First-principles data

DFT (PBEsol) predicts that trigonal Bi₂Mg₂Eu [No. 164] has a volume of 30.1 Å^3/atom. Experimentally, it has a volume of 30.90 Å³/atom (173 K, diffraction). rev-vdW-DF2 predicts that the (101̄0) trigonal GaSc₂N₃ surface [No. 164] (thickness t = 5.4 Å) has an electron affinity χ of 3.58 eV. WC predicts that the (10-10) surface of MnBi [P63/mmc] (14.9 Å film) has a surface energy of 0.90 J/m². DFT (PBEsol) predicts that orthorhombic ordered In₀.₅Al₀.₂₅Ga₀.₂₅P₀.₅As₀.₅ [No. 42] has a ΔH_f of -0.30 eV per atom. rev-vdW-DF2 gives a Nb-for-W substitution in hexagonal WTaSe₂Te₂ [No. 187] (1 out of 4) an a-axis lattice constant of 3.494 Å, a unit-cell parameter c of 13.56 Å, a ⟨d_NN⟩ (dopant site, 6-fold coordination) of 2.795 Å and an atomic volume change ΔΩ/Ω_0 of 1.006 %. DFT (PBE) predicts that P substituting for Si (next to 3 Ge and 1 Si) in SiGe [P3m1] (1 in 12) has a computed electronic gap between occupied and empty levels of 0.000 eV. r2SCAN meta-GGA gives the (001) surface of rock-salt AgCl [Fm-3m] (13.6 Å film) a surface energy of 0.23 J/m². r2SCAN meta-GGA predicts that a neutral C vacancy (next to 1 Nb and 5 Ta) in monoclinic Nb₂Ta₃TiC₃ [No. 8] (27-atom supercell) has an average displacement of first-nearest-neighbor atoms away from the defect site of 0.046 Å and a maximum host-atom displacement Δr_max of 0.063 Å. MACE-MPA-0 (machine-learned potential) gives InAlO3 [R32] an elastic stiffness constant C44 of 79.93 GPa. PET-MAD-S 1.6+D3(BJ) (machine-learned potential) gives a neutral Se vacancy (site 3 of 4) in trigonal ordered W₀.₂₅Mo₀.₇₅SSe [No. 156] (36-atom cell, chemical potentials of the pure elements) an E_form of 3.15 eV. DFT (PBEsol) gives the (101̄0) hexagonal ZrSiC₂ surface [No. 186] (thickness t = 8.5 Å) a mean nearest-neighbour distance of 1.922 Å, a film thickness measured between the outermost atomic centers of 8.297 Å and a separation of the closest pair of atoms of 1.804 Å. MACE-MPA-0 (machine-learned potential) predicts that a Mo-for-Ti substitution in tetragonal Ru₅NbTi₄ [No. 83] (1 out of 12) has a substitution energy E_sub of 2.24 eV. DFT (PBE) gives hexagonal VRu₃Zr₃Si₂ [No. 189] an a-axis lattice constant of 6.621 Å, a unit-cell parameter c of 3.867 Å, a mass per unit volume of 7.735 g/cc, a mean nearest-neighbour distance of 2.606 Å and a separation of the closest pair of atoms of 2.526 Å. DFT (PBEsol) predicts that the (010) orthorhombic ordered Hf₀.₆Zr₀.₄C surface [No. 71] (thickness t = 4.6 Å) (remark: doubtful) has a vacuum work function of 3.10 eV. HSEsol gives a neutral Mg vacancy in orthorhombic ordered Mg₀.₅Zn₀.₅O [No. 26] (32-atom supercell) a computed widest gap in the density of states around E_F of 2.743 eV, a computed electronic gap between occupied and empty levels of 0.455 eV, a total magnetization of the cell of 2 μ_B and a maximum atom-resolved spin moment of 0.494 μ_B. Experimentally, Mg0.5Zn0.5O (alloy, P63mc) has a band gap of 4.5 eV (film). HSE06 hybrid DFT gives an ultrathin sheet of 2H β-GaSe (2-layer stack) an ionization potential (IP) of 5.95 eV. As measured, GaSe (phase not stated) has an ionisation energy of 5.4 eV.